DFT results

GaBAs2 [P-4m2, #115] (at p = 6 GPa) was studied in PET-OMAD-S+D3(BJ) (machine-learned potential), where its average volume per atom equals 16 Å^3/atom.
Au2CuSi [P4/mmm, #123] was studied in r²SCAN, where its average volume per atom equals 15 Å^3/atom.
Within BEEF-vdW, GaAl3P2Sb2 [Cm, #8] is found to have an average volume per atom of 25 Å^3/atom.
AlPSSe3 [P1] was studied in PET-OMAD-S (machine-learned potential), where its average volume per atom equals 25 Å^3/atom.
Nb4SiC2P [P-6m2, #187] was studied in r²SCAN, where its average volume per atom equals 14 Å^3/atom.
In experiments on unstrained ZnS (4-layer polytype, P63mc), the volume is 19.81 Å³/atom (diffraction). Within vdW-DF3-opt2, 4H-zinc(II) sulfide (+1.2% [11-20] uniaxial strain) is found to have an average volume per atom of 20 Å^3/atom.
Within mBEEF, CaScPt2Al [I-4m2, #119] is found to have an average volume per atom of 20 Å^3/atom.
zinc-blende magnesium selenide [F-43m, #216] ((001) in-plane biaxial strain of +1.5%) was studied in r²SCAN, where its average volume per atom equals 27 Å^3/atom.